At the HSE level, sodium silver iron sulfide (NaAgFe2S4) (space group P2_1) shows a calculated band gap Eg of 2.17 eV.
At the r2SCAN+rVV10 level, divanadium pentoxide (space group C2/m) shows a calculated band gap Eg of 1.39 eV. As measured, V2O5 (layered bulk V2O5, Pmmn) has an optical gap of 2.35 eV (optical measurement from earlier literature).
According to HSE, ruthenium ditelluride (space group Pa-3) has a calculated band gap Eg of 0.74 eV. Experiment gives it a band gap of 0.39 eV (single crystal, optical absorption).
At the r2SCAN+rVV10 level, potassium gallium selenide (KGaSe2) (space group C2/c) shows a calculated band gap Eg of 2.88 eV.
At the DD-r2SCANH with spin-orbit coupling level, thallium lead triiodide (space group Cmcm) shows a calculated band gap Eg of 2.41 eV. Experimentally, it has a band gap of 2.25 eV (single crystal).
According to r²SCAN, niobium silicide (Nb4Si3) (space group Cmcm) has a calculated band gap Eg of 0.00 eV.
According to HSE, magnesium dimolybdate (space group Pa-3) has a calculated band gap Eg of 5.13 eV.
According to HSE, Cr2O3 (space group R-3c) has a calculated band gap Eg of 4.55 eV. Experimentally, it has a band gap of 3.5 eV (eskolaite).
At the r2SCAN+rVV10 level, tin monocarbide (space group R-3) shows a calculated band gap Eg of 0.00 eV.
At the GGA-PBEsol level, Ti2MnAl5 intermetallic (space group P4/mmm) shows a calculated band gap Eg of 0.00 eV.
At the HSE level, barium calcium telluride (BaCa4Te5) (space group I4/mmm) shows a calculated band gap Eg of 2.12 eV.
According to r2SCAN+U, magnesium vanadium oxide (Mg4V3O7) (space group C2/m) has a calculated band gap Eg of 2.40 eV.
At the HSE level, Sc2CBr2 (space group P-3m1) shows a calculated band gap Eg of 1.53 eV.
At the r2SCAN+rVV10 level, niobium palladium sulfide (NbPdS3) (space group Pmc2_1) shows a calculated band gap Eg of 0.20 eV.
According to r²SCAN, manganese platinum sulfide (Mn2Pt3S6) (space group R-3m) has a calculated band gap Eg of 0.00 eV.
According to HSE, MnTi2O6 (space group I41/amd) has a calculated band gap Eg of 1.80 eV.